crystal & symmetry & experimental value & theory & mean atomic volume [A^3/atom] \\
\hline
CrPS$_4$ & C2/m, monoclinic & CrPS4 (C2): volume 20.16 Å³/atom (diffraction) & rev-vdW-DF2 & 19.9 \\
PdNiSi2 & P21 & - & DFT (LDA) & 12.4 \\
Ni-Cu-Al compound NiCuAl$_2$ & Imm2, orthorhombic & - & PET-OMat-S (machine-learned potential) & 13.0 \\
ordered SnSe$_{0.5}$S$_{0.5}$ & P4/mmm, tetragonal & - & DFT (LDA) & 24.2 \\
Pb2SO5 & C2/m & volume 15.61 Å³/atom (diffraction) & PW91 & 16.5 \\
W-Mo-Ir-Co compound WMoIrCo$_5$ & Amm2, orthorhombic & - & DFT (r2SCAN) & 12.1 \\
HNaS & P2$_1$/m, monoclinic & - & PET-OMAD-S+D3(BJ) (machine-learned potential) & 15.5 \\
ordered GaAs$_{0.75}$P$_{0.25}$ & P-43m, cubic & - & SCAN & 22.1 \\
BaCaTi$_2$O$_6$ (barium calcium titanium oxide) & P4/mmm, tetragonal & - & SevenNet-0 (machine-learned potential) & 12.4 \\
TiWO$_5$ (titanium tungsten oxide) & Pmn2$_1$, orthorhombic & - & DFT (r2SCAN) & 13.2 \\
CoNi$_2$Si$_6$ (cobalt nickel silicide) & P-3m1, trigonal & - & DFT-PBEsol & 12.7 \\
ClHg$_2$P$_3$ & C2/c, monoclinic & - & PET-OMAD-S (machine-learned potential) & 21.5 \\